When TaHfBa2O6 [Fm-3m, cubic] is calculated with DFT (r2SCAN), the volume is 14.1 Å³/atom. When delafossite copper(I) gallium oxide (+1% biaxial strain in the (10-10) plane, other dimensions held) is calculated with DFT-PBEsol, the calculated band gap is 0.80 eV. When unstrained CuGaO2 (R-3m) is measured, the band gap is 2.55 eV (powder, optical absorption). When Sc4La3GaO12 [P-1] is calculated with DFT (r2SCAN) (remark: without LO-TO splitting), the highest zone-center phonon is 695 cm-1. When TaRbSCl4 [C2, monoclinic] is calculated with DFT (r2SCAN), the static dielectric constant is 6.4. When Cd2Pt2Ba [I4/mmm, tetragonal] (at 3 GPa) is calculated with DFT (r2SCAN), the volume is 23.0 Å³/atom. We ran rVV10 on SnGeS3 [R-3, rhombohedral] and found that its formation energy is -0.33 eV/atom. We ran SevenNet-l3i5 (machine-learned potential) on SnCuYSeS2 [Cc, monoclinic] and found that its bulk modulus is 38 GPa. We ran MACE-MPA-0 (machine-learned potential) on Sc6InGa2S3 [C2/m] and found that its formation energy is -1.18 eV/atom. When ZnLiKTe2 [P3m1, trigonal] is calculated with DFT (r2SCAN), the lattice constant a is 4.525 Å, the lattice constant c is 8.302 Å, the density is 4.135 g/cm³ and the mean distance to the nearest neighbour is 2.833 Å. When PdBaGe3 [I4mm, tetragonal] (at 0.5 GPa) is calculated with MACE-MPA-0 (machine-learned potential), the volume is 22.3 Å³/atom. We ran HSE06+D3 on SBr [Aea2] (at 6 GPa) (remark: without LO-TO splitting) and found that its highest zone-center phonon is 556 cm-1. When CuNCO [Cmcm, orthorhombic] is calculated with vdW-DF2 (remark: doubtful: it relaxed to a cell whose proportions differ from the given one's by over 8%), the volume is 14.7 Å³/atom.